r²SCAN run on dicalcium ruthenate (space group Cmce, orthorhombic) finished: volume = 12.5 A^3/atom; vs experiment: Ca2RuO4 (Pbca): volume 12.69 Å³/atom (diffraction)
PBEsol run on Ru3Pb2Se2 (space group R-3m) finished: DOS near E_F (about ±0.2 eV) = 0.984 states/eV per atom, spin polarisation in the vicinity of the Fermi level = -26.34 %, largest single-site spin moment (m_max) = 0.338 μB
HSEsol run on La2FeVS6 (lanthanum iron vanadium sulfide) (space group Fm-3m, cubic) finished: calculated bandgap energy = 0.00 eV
PBE0@PBE run on defect chalcopyrite mercury gallium selenide (space group I-4, tetragonal), biaxially strained by -1% in the (001) plane finished: calculated bandgap energy = 2.46 eV; vs experiment: unstrained HgGa2Se4 (I-4): band gap 1.95 eV (single crystal, photoelectric measurements)